Computed values

MgB2TiO6 [R-3, #148] | HSE03 | calculated largest energy gap near the Fermi level: 4.203 eV | calculated energy separation between the highest filled and lowest empty states: 4.203 eV
Sc5In2N7 [C2/m], neutral Sc vacancy (site 2 of 3), 42-atom cell | DFT (PBE) (remark: doubtful: the moment doesn't fit the electron count, so bands are partly filled on this k-mesh) | calculated largest energy gap near the Fermi level: 1.244 eV | calculated energy separation between the highest filled and lowest empty states: 0.000 eV
beta-Li3PO4 [Pmn21, #31], O-site N (site 2 of 3), 1 in 16 | HSE06@PBE | calculated largest energy gap near the Fermi level: 4.062 eV | calculated energy separation between the highest filled and lowest empty states: 2.581 eV | total spin moment per cell: 1 μ_B | highest spin magnetic moment among all atomic sites: 0.274 μ_B [experiment: undoped Li3PO4 (γ, Pnma): band gap 8.0 eV (single crystal)]
Hf2SnSiO8 [I-4m2], neutral Sn-on-Hf antisite (8-fold site), 24-atom cell | r²SCAN+rVV10 | calculated largest energy gap near the Fermi level: 3.353 eV | calculated energy separation between the highest filled and lowest empty states: 3.353 eV
GaAl2PAs2 [Pm, #6], neutral H interstitial defect, 24-atom cell | vdW-DF | calculated largest energy gap near the Fermi level: 1.112 eV | calculated energy separation between the highest filled and lowest empty states: 0.000 eV
ordered Sn0.0625Si0.4375Ge0.5 [Pm, #6] | mBJ | calculated largest energy gap near the Fermi level: 0.793 eV | calculated energy separation between the highest filled and lowest empty states: 0.793 eV
LiIO3 [P3], Sn substituting for I, 1 in 6 | DFT-LDA | calculated largest energy gap near the Fermi level: 2.502 eV | calculated energy separation between the highest filled and lowest empty states: 0.000 eV [experiment: undoped LiIO3 (P63): band gap 4.43 eV (experimental indirect gap at room temperature)]
In2ScAlO6 [P-6m2, #187], neutral Sc-site vacancy, 40-atom cell | HSE03 | calculated largest energy gap near the Fermi level: 1.970 eV | calculated energy separation between the highest filled and lowest empty states: 0.713 eV | total spin moment per cell: 3 μ_B | highest spin magnetic moment among all atomic sites: 0.639 μ_B
ordered Ge0.25Si0.75O2 [C2, #5], Si-site Sn (site 1 of 2), 1 in 6 | DFT-LDA | calculated largest energy gap near the Fermi level: 3.868 eV | calculated energy separation between the highest filled and lowest empty states: 3.868 eV
ordered GaTe0.25Se0.25S0.5, 2D form | hybrid DFT (HSE06) | calculated largest energy gap near the Fermi level: 2.331 eV | calculated energy separation between the highest filled and lowest empty states: 2.331 eV
HgZnS2 [Cm], neutral Hg-on-Zn antisite (site 1 of 3), 36-atom cell | HSE06+D3(BJ) | calculated largest energy gap near the Fermi level: 1.498 eV | calculated energy separation between the highest filled and lowest empty states: 1.498 eV
ordered GeS0.4Te0.6 [Cm, #8] | DFT-LDA | calculated largest energy gap near the Fermi level: 0.388 eV | calculated energy separation between the highest filled and lowest empty states: 0.388 eV